At the r²SCAN level, the (11$\bar{1}$) face of Ir$_{4}$GeSi$_{3}$ in Pm shows a γ$_{surf}$ of 1.92 J m⁻².
At the r2SCAN+U level, the (01$\bar{1}$3) face of Cr$_{2}$Mn$_{2}$Ni$_{2}$O$_{9}$ in P$\bar{3}$c1 shows a γ$_{surf}$ of 1.63 J m⁻².
According to r2SCAN+rVV10, AlNaGe$_{5}$ in P1 has a ρ$_{calc}$ of 4.34 g cm⁻³, a ΔE vs. competing phases of 61 meV atom⁻¹ and a cohesive energy of 3.65 eV per atom.
According to r²SCAN, Ga$_{3}$Co$_{8}$Fe$_{4}$Ge in R$\bar{3}$m has a net magnetization of 1.33 μB/atom.
According to HSE06, HfPtO$_{4}$ in Cmmm has a calculated band gap of 2.21 eV.
At the r2SCAN+rVV10 level, Br3 Cl3 I1 Nb2 Ta1 Te1 in No. 8 shows a volume of 27.0 Å³/atom.
At the r2SCAN+U level, Ni$_{2}$NaO$_{4}$ in Imma shows a modulus of rigidity of 38 GPa and an elastic modulus of 106 GPa.
At the HSE06 level, CsLiGa2S2Cl4 in P31 shows an E$_{form}$ of -1.45 eV per atom.
According to r²SCAN, Li2Zr5N7 in C2/m has a modulus of rigidity of 134 GPa and an elastic modulus of 328 GPa.
According to HSE06, InPbSeI in Pmmn has a calculated lowest direct bandgap of 1.41 eV and a bandgap calculated with spin–orbit coupling (SOC) of 0.86 eV.
At the r²SCAN level, CaAl2SiS6 in Cmce shows an E$_{form}$ of -1.35 eV per atom.
At the TASK level, chalcopyrite BeSiAs2 in I-42d shows a calculated TASK band gap indirectness (E$_{dir}$ − E$_{g}$) of 0.03 eV.
According to r²SCAN, Pd$_{2}$Na$_{4}$O in Pmma has a 300 K resistivity of 8-nm-wide square nanowires from r2SCAN, corrected for spin-orbit interaction where applicable of 18.5 μΩ cm, a τ$_{Drude}$(300 K) of 25.9 fs, a phonon-limited resistivity at 77 K from the Ziman formula (r2SCAN, including any spin-orbit correction) of 2.47 μΩ cm, a ħω_p (r²SCAN) of 3.69 eV, a temperature coefficient of the phonon-limited resistivity at 300 K (r2SCAN, with any spin-orbit correction) of 0.357 % per K and a resistivity anisotropy ρ$_{max}$/ρ$_{min}$ (r2SCAN, with any spin-orbit correction) of 30.42.
According to r2SCAN+rVV10, ZnSnO2 in Pnnm has an E$_{form}$ of -1.48 eV per atom.
According to r²SCAN, Zr$_{3}$HfO$_{8}$ in I$\bar{4}$2m has a bulk elastic modulus of 190 GPa.
At the r²SCAN level, the (331) surface of TaCoSb in F-43m (no spin) shows a γ$_{surf}$ of 1.20 J m⁻².
At the r2SCAN+rVV10 level, NbSr$_{3}$O$_{5}$ in P4/mmm shows an E$_{form}$ of -3.05 eV per atom.
At the r²SCAN level, Sr$_{10}$As$_{6}$O$_{26}$ in P$\bar{3}$ shows a bulk elastic modulus of 76 GPa.
At the r²SCAN level, the (100) face of SnPd$_{5}$Si in P4/mmm shows a γ$_{surf}$ of 1.55 J m⁻².
At the r²SCAN level, MgZn4InGaO8 in R3m shows a net magnetization of 0.00 μB/atom.
At the r²SCAN level, WMgHoLiN$_{4}$ in Pc shows an ion-clamped dielectric constant of 5.24, a min ω$_{opt}$(Γ) of 82 cm^-1, a highest optical phonon frequency for q → 0 including the nonanalytic term of 895 cm^-1 and a mean polar phonon frequency of 287 cm^-1.
According to r²SCAN, phosphorus oxynitride in I4$_{1}$/a has a bulk elastic modulus of 12 GPa. As measured, PON (alloy, I-42d) has a bulk modulus of 71 GPa (X-ray diffraction in a diamond anvil cell to 48 GPa).
According to r2SCAN+U, Cs$_{7}$Cu$_{7}$O$_{16}$ in C2/m has an E$_{form}$ of -1.01 eV per atom.
According to HSE06, InSr$_{2}$Li$_{3}$O$_{4}$ in R3m has a calculated lowest direct bandgap of 2.19 eV.
According to r²SCAN, TaSr$_{2}$O$_{4}$ in I4/mmm has a lowest plasma energy ħω_p over all polarisations of 0.58 eV, a second-highest principal plasma energy divided by the highest of 1, a solar absorption efficiency of a flat surface of 65 %, a daylight transmittance at a film thickness of 10 nm of 94 %, a localised surface plasmon Q factor (−ε$_{1}$/ε$_{2}$) for 633 nm light of 0.00 and a 633 nm reflectivity of 23 %.
According to r2SCAN+rVV10, AuAgAs$_{2}$Te$_{2}$ in P2$_{1}$/c has an E$_{form}$ of -0.01 eV per atom.
According to HSE06+D3, cadmium telluride in R3m has a calculated band gap of 1.70 eV. When CdTe (phase not stated) is measured, the band gap is 1.5 eV (unstressed).
At the HSE06 level, Bi$_{4}$O$_{4}$TeS in P2/m shows a net magnetization of 0.00 μB/atom.
According to r²SCAN, SnTh$_{2}$GeTe$_{2}$ in Pmm2 has an E$_{form}$ of -1.13 eV per atom.
At the HSE06 with spin-orbit coupling level, thallium(I) oxide in P6$_{3}$mc shows a Rashba contribution to the spin texture at the conduction band edge (HSE06) of 0.00 %.
At the Boltzmann equation in r2SCAN+rVV10 level, InTlSeS in R3m (temperature: 300) shows a directionally averaged lattice thermal conductivity κ$_{L}$ at 300 K from the r2SCAN phonon BTE of 1.06 W/m·K, a 300 K lattice thermal conductivity (LTC) in the lowest-κ direction from r2SCAN Boltzmann transport calculations of 0.85 W/m·K, a highest-to-lowest directional ratio of lattice thermal conductivity κ$_{l}$ at 300 K obtained by solving the BTE with r2SCAN force constants of 1.37, an average relative linewidth ⟨Γ/ω⟩ at 300 K from the r2SCAN phonon Boltzmann equation of 5.61 % and an off-diagonal share of the lattice thermal conductivity at 300 K from r2SCAN Boltzmann transport of 11.99 %.
According to r²SCAN, U$_{2}$PdS$_{4}$ in Fdd2 has an E$_{form}$ of -1.59 eV per atom.